DFT results

We ran r²SCAN+U on Cu3ZnV4O14 in P1 (remark: the magnetic order is undecided) and found that its largest atomic moment is 0.72 μB, its magnetisation is 0.04 T and its lead of parallel spins over the best other order is -5 meV per magnetic atom.
In experiments on LuFe4Ge2 (Pnnm), the ordered moment is 0.44 μB (for Fe, by neutron diffraction). When LuFe4Ge2 in Pnnm is calculated with r2SCAN, the largest atomic moment is 2.64 μB, the magnetisation is 1.09 T, the size of the spin polarisation at Fermi level is 9 % and the lead of parallel spins over the best other order is 21 meV per magnetic atom.
When Cu2NiF9 in P321 is calculated with r2SCAN (remark: the magnetic order is undecided), the largest atomic moment is 2.08 μB, the magnetisation is 0.00 T and the lead of parallel spins over the best other order is -166 meV per magnetic atom.
We ran HSEsol on Pb7Ga16CrTe16Se16 in C2 (remark: the magnetic order is undecided) and found that its largest atomic moment is 3.65 μB and its magnetisation is 0.03 T.
When quadruple perovskite YCu3Fe4O12 in Im-3 is calculated with r2SCAN, the largest atomic moment is 3.35 μB, the magnetisation is 0.84 T, the size of the spin polarisation at Fermi level is 83 % and the lead of parallel spins over the best other order is 17 meV per magnetic atom.
We ran r2SCAN on Y3Mo(PO4)4 in P1 (remark: the magnetic order is undecided) and found that its largest atomic moment is 1.64 μB, its magnetisation is 0.13 T and its lead of parallel spins over the best other order is -1 meV per magnetic atom.
We ran r2SCAN on CoGa35N36 in P3m1 and found that its largest atomic moment is 2.67 μB, its magnetisation is 0.00 T and its lead of parallel spins over the best other order is -4 meV per magnetic atom.
We ran r2SCAN on CaTa11N12 in R32 (remark: the magnetic order is undecided) and found that its largest atomic moment is 0.13 μB, its magnetisation is 0.12 T and its size of the spin polarisation at Fermi level is 51 %.
When AgPdZr2F11 in C2/m is calculated with r2SCAN, the largest atomic moment is 1.47 μB, the magnetisation is 0.00 T and the lead of parallel spins over the best other order is -4 meV per magnetic atom.
When Al2IrO6 in P321 is calculated with r2SCAN, the largest atomic moment is 1.04 μB, the magnetisation is 0.00 T and the lead of parallel spins over the best other order is -84 meV per magnetic atom.
We ran r²SCANh on Ba2Fe2OS2F2 in I4/mmm and found that its largest atomic moment is 3.34 μB, its magnetisation is 0.00 T and its lead of parallel spins over the best other order is -39 meV per magnetic atom.
We ran r2SCAN on Gd24BiGa7O48 in Cm (remark: the magnetic order is undecided) and found that its largest atomic moment is 6.86 μB, its magnetisation is 0.00 T and its lead of parallel spins over the best other order is -3 meV per magnetic atom.
When Ba15Cu8CoO24 in P1 is calculated with r²SCAN+U, the largest atomic moment is 2.50 μB, the magnetisation is 0.00 T and the lead of parallel spins over the best other order is -4 meV per magnetic atom.
We ran r²SCAN+U on GdFe3(BO3)4 in P3121 and found that its largest atomic moment is 6.90 μB, its magnetisation is 0.00 T and its lead of parallel spins over the best other order is -17 meV per magnetic atom.
We ran r2SCAN on Sr8MgMn3Ge8O4S24 in I-4 (remark: the magnetic order is undecided) and found that its largest atomic moment is 4.19 μB, its magnetisation is 0.05 T and its lead of parallel spins over the best other order is -8 meV per magnetic atom.
In the lab, BiCrO3 (C2/c) shows a saturation moment per atom of 0.01 μB (in a saturating field, approximate weak net moment of antiferromagnet, below 120 K). In the lab, BiCrO3 (C2/c) shows an ordered moment of 2.55 μB (for Cr, by neutron diffraction). We ran HSE06 on orthorhombic BiCrO3 and found that its largest atomic moment is 2.43 μB, its magnetisation is 0.00 T and its lead of parallel spins over the best other order is -33 meV per magnetic atom.
As measured, ErMn2O5 (phase not stated) has an ordered moment of 6.9 μB (for Er, 1.5 K, sinusoidal order, neutron diffraction). We ran r²SCAN+U on ErMn2O5 in Pbam (remark: 4f moments left out) and found that its largest atomic moment is 3.27 μB, its magnetisation is 0.00 T and its lead of parallel spins over the best other order is -8 meV per magnetic atom.
When V3Si in P42/n is calculated with r2SCAN, the largest atomic moment is 0.52 μB, the magnetisation is 0.00 T, the size of the spin polarisation at Fermi level is 0.00 % and the lead of parallel spins over the best other order is -11 meV per magnetic atom.
When TlCa7Ag16Se16 in P-3m1 is calculated with r²SCANh, the largest atomic moment is 0.09 μB and the magnetisation is 0.01 T.
When MgVO2 in R-3m is calculated with HSE06, the largest atomic moment is 2.17 μB, the magnetisation is 0.00 T and the lead of parallel spins over the best other order is -271 meV per magnetic atom.
We ran r²SCAN+U on Ba3FeSbO7 in Cmcm and found that its largest atomic moment is 3.92 μB, its magnetisation is 0.00 T and its lead of parallel spins over the best other order is -28 meV per magnetic atom.
When Ta4FeGe in P4/mcc is calculated with r2SCAN, the largest atomic moment is 1.46 μB, the magnetisation is 0.00 T, the size of the spin polarisation at Fermi level is 0.00 % and the lead of parallel spins over the best other order is -16 meV per magnetic atom.
We ran r2SCAN on Co7Ni in Fm-3m and found that its largest atomic moment is 1.99 μB, its magnetisation is 1.86 T, its size of the spin polarisation at Fermi level is 68 % and its lead of parallel spins over the best other order is 117 meV per magnetic atom.
We ran HSE06 on MgFeGaO4 in Imma (remark: the magnetic order is undecided) and found that its largest atomic moment is 4.03 μB, its magnetisation is 0.00 T and its lead of parallel spins over the best other order is 0.0 meV per magnetic atom.